We ran DFT-PBE on La2Ru6InSi3 (Pmm2) (-3% uniaxial strain along [001]) and found that its electronic density of states near the Fermi level (within about 0.4 eV) is 0.828 states/eV per atom.
We ran DFT-PBEsol on tetragonal KSbO2S (No. 99) and found that its calculated bandgap energy is 0.00 eV.
We ran DFT (LDA) on fcc cobalt (spins ferromagnetic) and found that its net spin moment is 1.54 μB/atom. In experiments on Co (fcc, Fm-3m), the saturation moment per atom is 1.74 μB (saturation magnetization).
We ran PBE0@PBE on tetragonal ordered W0.5Mo0.5O3 (No. 99) (-1.2% biaxial strain in the (001) plane) and found that its calculated smallest direct gap is 2.405 eV.
When trigonal Ba5V2Cr3O14 (No. 156) is calculated with DFT-r2SCAN, the maximum site-projected spin moment is 2.710 μ_B.
We ran DFT-PBE on rhombohedral PtNi4 (No. 166) and found that its cell volume per atom is 12.2 Å3/atom.
We ran DFT-PBE on tetragonal BaHf3O6 (No. 123) and found that its mass per unit volume is 9.084 g/cc, its mean distance to the closest neighbouring atom is 2.206 Å, its lattice parameter a is 4.136 Å, its unit cell dimension c is 8.214 Å and its first-shell ⟨d⟩ at the Hf site is 2.446 Å.
We ran DFT-PBE on tetragonal ZrSi3O8 (No. 115) and found that its cell volume per atom is 10.2 Å3/atom.
We ran DFT (LDA) on tetragonal Mg3Cu2O4Cl2 (No. 139) (remark: doubtful: it relaxed to a cell whose proportions differ from the given one's by over 8%) and found that its cell volume per atom is 11.9 Å3/atom.
When tetragonal ordered Al0.625Ga0.375N (No. 81) (-3.6% biaxial strain in the (100) plane, other dimensions held) is calculated with PBE+D4, the calculated bandgap energy is 3.35 eV.
When InGaP2 (P-4m2) (on the lattice of InGaAs2) is calculated with B3LYP, the calculated smallest direct gap is 1.002 eV. As measured, unstrained Ga0.5In0.5P (alloy, F-43m) has a band gap of 1.92 eV (298 K, totally disordered alloy, near 1:1 Ga:In).
When Ni2Cu3 (I4/mmm) (+2% uniaxial strain along [110]) is calculated with DFT-r2SCAN (remark: doubtful), the electronic density of states near the Fermi level (within about 0.2 eV) is 0.718 states/eV per atom.
When a freestanding sheet of HfSSe is calculated with DFT (LDA), the conduction band minimum below the vacuum level is 5.32 eV.
When sidorenkite (Na3MnCPO7) (+1.6% uniaxial strain along [010]) is calculated with MACE-MPA-0 (machine-learned potential), the cell volume per atom is 12.7 Å3/atom. In the lab, unstrained Na3MnCPO7 (P21/m) shows a volume of 12.01 Å³/atom (300 K, diffraction).
We ran SCAN on hexagonal GaBN2 (No. 187) (remark: doubtful) and found that its hole effective mass (harmonic mean over directions) is 0.503 m_0.
When FeSi-type ruthenium monosilicide (+1.5% uniaxial strain along [001], other dimensions held) is calculated with MS2, the calculated bandgap energy is 0.30 eV. In the lab, unstrained RuSi (P213) shows a band gap of 0.26 eV (electrical transport).
We ran vdW-DF2 on ZnSiO3 (C2/m) (-2.4% biaxial strain in the (010) plane, other dimensions held) and found that its strain energy is 15.89 meV/atom and its avg. in-plane stress (+ = tension) is -10.56 GPa.
We ran r²SCAN+rVV10 on CdPbSe2 (P4mm) and found that its lattice parameter a is 5.268 Å, its unit cell dimension c is 3.985 Å, its mass per unit volume is 7.172 g/cc, its mean distance to the closest neighbouring atom is 2.768 Å, its shortest center-to-vertex distance in the Se coordination polyhedron is 2.679 Å and its longest Se bond length in the first coordination shell is 2.679 Å.
When monoclinic ordered W0.25Mo0.75S0.5Se1.5 (No. 8) (-4.5% biaxial strain in the (100) plane) is calculated with GFN1-xTB (tight binding) (remark: doubtful: it relaxed to a cell whose proportions differ from the given one's by over 8%), the cell volume per atom is 17.7 Å3/atom.
When a freestanding sheet of ZrSnSe4 is calculated with DFT (LDA), the lattice parameter a is 3.681 Å, the cell length b is 6.649 Å, the mean distance to the closest neighbouring atom is 2.668 Å, the thickness excluding van der Waals radii is 3.183 Å, the shortest center-to-vertex distance in the Sn coordination polyhedron is 2.679 Å and the longest Sn bond length in the first coordination shell is 2.760 Å.
We ran DFT (LDA) on tetragonal NaMnAs (No. 129) (+2.4% biaxial strain in the (110) plane, other dimensions held) (remark: doubtful: the gap is so narrow that the bands may be inverted) and found that its hole effective mass (harmonic mean over directions) is 0.361 m_0.
We ran DFT-PBEsol on tetragonal InAuO (No. 123) (remark: doubtful) and found that its mean distance to the closest neighbouring atom is 2.338 Å, its lattice parameter a is 3.314 Å, its unit cell dimension c is 4.671 Å and its average Au-site bond length (4 nearest neighbors) is 2.344 Å.
When tetragonal CoAl3 (No. 123) (+1.6% biaxial strain in the (001) plane) is calculated with MEAM (force field) (remark: without LO-TO splitting), the highest-frequency Γ mode without LO–TO splitting is 341 cm⁻¹.
When hexagonal AuGaSSe (No. 187) (on the lattice of InGaSSe) is calculated with PBE+D3, the calculated bandgap energy is 0.00 eV.
We ran DFT-PBEsol on TiSiO4 (Cmmm) (+1.5% uniaxial strain along [001]) and found that its cell volume per atom is 9.2 Å3/atom.
We ran DFT-PBE on SrPbZrTiO6 (I-4) and found that its heat of formation is -2.78 eV per atom.
When a freestanding sheet of indium monoselenide (InSe) is calculated with DFT-PBEsol, the conduction band minimum below the vacuum level is 3.87 eV.
When tetragonal zirconium monosulfide (ZrS) (No. 129) (-1.5% biaxial strain in the (001) plane) is calculated with rev-vdW-DF2, the cell volume per atom is 17.6 Å3/atom. Experimentally, unstrained ZrS (P4/nmm) has a volume of 19.88 Å³/atom (diffraction).
We ran PET-OMAD-S (machine-learned potential) on defect chalcopyrite zinc indium selenide (-2% biaxial strain in the (001) plane) and found that its cell volume per atom is 25.9 Å3/atom. Measurements on unstrained ZnIn2Se4 (I-4) find a volume of 26.60 Å³/atom (diffraction).
We ran GW (G₀W₀@PBE) on trigonal Al3PAs2 (No. 156) (+4.5% shear strain between [11-20] and [0001]) and found that its calculated bandgap energy is 1.80 eV.
We ran DFT-r2SCAN on SnGe3S4 (C2/m) and found that its heat of formation is -0.21 eV per atom.
We ran HSE03 on GeSiN2O (Cm) (-1.5% biaxial strain in the (001) plane) and found that its calculated bandgap energy is 5.06 eV.